| Compound | Space group | Functional | Theoretical band gap [eV] | experiment |
|---|---|---|---|---|
| Cd2 Na3 S6 Sb1 | C2/m | DFT-HSE06 | 1.65 | - |
| Eu1 Fe2 Si2 | I4/mmm | DFT-r2SCAN | 0.00 | - |
| Cl1 Rh1 Te1 | C2/m | GW (G₀W₀@r2SCAN) | 1.47 | band gap = 0.7 eV (295 K, transmission EELS excitation onset) |
| Au1 Ga1 La2 Te5 | Cmc2$_{1}$ | DFT-HSE06 | 0.45 | - |